With DFT-r2SCAN, we obtain for ZrOsBe [#189] a volume of 15 Å³ per atom.
Calculations on CrMn [P4/mmm] with DFT-r2SCAN yield a volume of 14 Å³ per atom.
Calculations on ordered Hf₀.₅Zr₀.₅N [#166] with DFT-r2SCAN yield a volume of 12 Å³ per atom.
With r2SCAN+rVV10, we obtain for KTaTe3 [Cmc21] a volume of 33 Å³ per atom. As measured, KTaTe3 (P21/c) has a volume of 33.06 Å³/atom (293 K, diffraction).
With DFT-PBE, we obtain for ScWC₂ [#166] a volume of 11 Å³ per atom.
Calculations on NaSr₃BiO₆ [#167] with DFT-r2SCAN yield a volume of 15 Å³ per atom.
With DFT-r2SCAN, we obtain for RbSCN (rubidium thiocyanate) [#57] a volume of 23 Å³ per atom.
With DFT-r2SCAN, we obtain for Na₃FeO₂ [#69] a volume of 17 Å³ per atom.
With DFT-PBE, we obtain for BaAl₂Te₄ [#125] a volume of 36 Å³ per atom. In the lab, it shows a volume of 34.77 Å³/atom (diffraction).
With DFT-r2SCAN, we obtain for D022-Mn₃Ga [#139] a volume of 13 Å³ per atom.
With r2SCAN+rVV10, we obtain for CsGeBr₃ (cesium germanium bromide) [#31] a volume of 37 Å³ per atom.
Calculations on Sc₂Cu₃Sn₃ [#193] (NM calculation) with DFT-r2SCAN yield a volume of 20 Å³ per atom.
Calculations on Li₇Ni₂Rh₅B₄ [#65] with DFT-r2SCAN yield a volume of 12 Å³ per atom.
With DFT-r2SCAN, we obtain for GdYbO2F [P-3m1] a volume of 14 Å³ per atom.
Calculations on MnGe₄Te₅ [#31] with DFT-r2SCAN yield a volume of 29 Å³ per atom.
Calculations on PbEuS₂ [#123] with r2SCAN+rVV10 yield a volume of 26 Å³ per atom.
Calculations on Ta₂MoS₆ [#8] with r2SCAN+rVV10 yield a volume of 19 Å³ per atom.
Calculations on Fe(OH)Cl₂·H₂O [#1] with DFT-r2SCAN yield a volume of 14 Å³ per atom.
Calculations on hexagonal Fe₇C₃ with DFT-r2SCAN yield a volume of 9 Å³ per atom. Experimentally, Fe7C3 (Pnma) has a volume of 9.31 Å³/atom (diffraction).
With DFT-r2SCAN, we obtain for LiPO₃ (lithium metaphosphate) [#122] a volume of 11 Å³ per atom. In experiments on LiPO3 (P21/c), the volume is 11.91 Å³/atom (diffraction).
With r2SCAN+U, we obtain for Ce₂U₅O₁₃ [#1] a volume of 15 Å³ per atom.
With DFT-r2SCAN, we obtain for NaFe₂Pt₃ [#191] a volume of 17 Å³ per atom.
With r2SCAN+rVV10, we obtain for Zr2IBr2Cl3 [Amm2] a volume of 31 Å³ per atom.
With r2SCAN+rVV10, we obtain for SrEu₂HgSe₄ [#65] a volume of 28 Å³ per atom.
With DFT-r2SCAN, we obtain for Sc₂Ni₂Ga [#71] a volume of 16 Å³ per atom.
With DFT-r2SCAN, we obtain for Na₃As (sodium arsenide) [#194] a volume of 25 Å³ per atom. Experimentally, Na3As (P63/mmc) has a volume of 25.17 Å³/atom (diffraction).
With DFT-PBE, we obtain for NaFe₃O₅ [#4] a volume of 15 Å³ per atom.
With r2SCAN+rVV10, we obtain for LiBa₃Rh [#194] a volume of 42 Å³ per atom.
Calculations on In₂PbP₂ [#194] with DFT-r2SCAN yield a volume of 26 Å³ per atom.
Calculations on AgBiSe₂ (silver bismuth selenide) [#62] with r2SCAN+D4 yield a volume of 28 Å³ per atom. As measured, AgBiSe2 (R-3m) has a volume of 24.77 Å³/atom (diffraction).
With DFT-r2SCAN, we obtain for SrLa₂BeO₅ [#140] a volume of 13 Å³ per atom.
With DFT-r2SCAN, we obtain for rhombohedral barium titanate a volume of 13 Å³ per atom. As measured, it has a volume of 12.84 Å³/atom (diffraction).